r2SCAN+rVV10 run on MnGaGe (P4/nmm) finished: mean atomic volume = 15.7 Å^3/atom
r2SCAN+rVV10 run on PbSnMo2S6 (Pc) finished: mean atomic volume = 21.3 Å^3/atom
DFT-r2SCAN run on orthorhombic Ca₄Pd₃Ge (No. 31) finished: mean atomic volume = 24.2 Å^3/atom
r2SCAN+rVV10 run on monoclinic ordered RbMg₀.₅Hg₀.₅Br₃ (No. 12) finished: mean atomic volume = 30.1 Å^3/atom
r2SCAN+rVV10 run on tetragonal CdSb₂ (No. 98) finished: mean atomic volume = 31.4 Å^3/atom
DFT-PBE run on orthorhombic ordered CsSr₀.₅Ca₀.₅Bi (No. 49) finished: mean atomic volume = 48.9 Å^3/atom
DFT-PBE run on hexagonal Sc₃FeAl₃Si₂ (No. 189) finished: mean atomic volume = 16.7 Å^3/atom
DFT-r2SCAN run on tetragonal MoCo₂ZnAl₄ (No. 139) finished: mean atomic volume = 13.0 Å^3/atom
r2SCAN+rVV10 run on Suzuki-phase Na₆FeCl₈ finished: mean atomic volume = 22.4 Å^3/atom
DFT-PBE run on HfTe3 (P21/m) finished: mean atomic volume = 30.8 Å^3/atom
DFT-r2SCAN run on tetragonal LaPtBiSb (No. 129) finished: mean atomic volume = 27.1 Å^3/atom
DFT-PBE run on LiMnPO4 (Cmcm) finished: mean atomic volume = 10.7 Å^3/atom; vs observed: LiMnPO4 (Pnma): volume = 10.81 Å³/atom (diffraction)
r2SCAN+rVV10 run on Zr5Sb3 (P63/mcm) finished: mean atomic volume = 22.4 Å^3/atom
DFT-r2SCAN run on hexagonal MoOs₆Si (No. 187) finished: mean atomic volume = 14.1 Å^3/atom
r2SCAN+rVV10 run on MgMn4Ni5 (Cmmm) finished: mean atomic volume = 12.1 Å^3/atom
DFT-r2SCAN run on cubic promethium trihydride (PmH₃) (No. 225) finished: mean atomic volume = 9.6 Å^3/atom
DFT-r2SCAN run on rhombohedral Co₃Fe₂TiO₈ (No. 166) finished: mean atomic volume = 10.4 Å^3/atom
DFT-r2SCAN run on monoclinic Ba₃Be₂Si₂O₉ (No. 5) finished: mean atomic volume = 14.5 Å^3/atom
optB86b-vdW run on TlAgS (Cmme) finished: mean atomic volume = 24.6 Å^3/atom
DFT-r2SCAN run on hexagonal HfWC₂ (No. 194) finished: mean atomic volume = 11.2 Å^3/atom
DFT-r2SCAN run on tetragonal Sr₂Eu₂Bi₂O (No. 139) finished: mean atomic volume = 30.6 Å^3/atom
DFT-r2SCAN run on triclinic Mn₅(SO₄)₆ (No. 2) finished: mean atomic volume = 13.0 Å^3/atom
DFT-r2SCAN run on VO (P63/mmc) finished: mean atomic volume = 9.7 Å^3/atom; vs observed: VO (Fm-3m): volume = 8.74 Å³/atom (diffraction)
DFT-PBE run on hexagonal EuBe₃O₄ (No. 190) finished: mean atomic volume = 10.3 Å^3/atom